First-principles data

1. TiMoRu (P4/nmm): GGA-PBEsol electronic DOS in a window of about ±0.2 eV centered on the Fermi energy 0.774 states/eV per atom, polycrystalline shear modulus in the Voigt-Reuss-Hill approximation 102.9 GPa, E_VRH 268.5 GPa, C11 395.6 GPa, C12 132.1 GPa, C13 158.9 GPa
2. cesium hexachloroniobate(V) (R-3m, #166): r2SCAN+D3(BJ) (remark: without LO-TO splitting) highest Γ-point phonon frequency 373 cm-1
3. PtSeSO8 (Cm, #8), under biaxial strain of -1.6% in the (010) plane: r2SCAN+D3(BJ) lowest zone-centre optic mode frequency (negative when imaginary) 66.25 cm-1
4. Al3GaSb2Bi2 (Fmm2, #42): GGA-PBEsol K_0 47 GPa
5. TlGaF6 (R-3): GGA-PBEsol cell volume per atom 13.7 Å³ per atom
6. silica (R32, #155), external pressure of 20 GPa: DFT-LDA calculated direct band gap 4.894 eV [experiment: SiO2 (P42/mnm) at ambient pressure: optical gap 8.75 eV (single crystal, 290 K, optical absorption threshold)]
7. ScZrSi2Sb2 (P4mm): r²SCAN mass per unit volume 5.877 g/cm³, average nearest-neighbor distance 2.813 angstrom, cell parameter a 3.730 angstrom, unit cell dimension c 8.852 angstrom, avg. NN distance at the Sb site (9 neighbors) 3.115 angstrom
8. PtAu (Pmma, #51): EAM (force field) lowest zone-centre optic mode frequency (negative when imaginary) 48.36 cm-1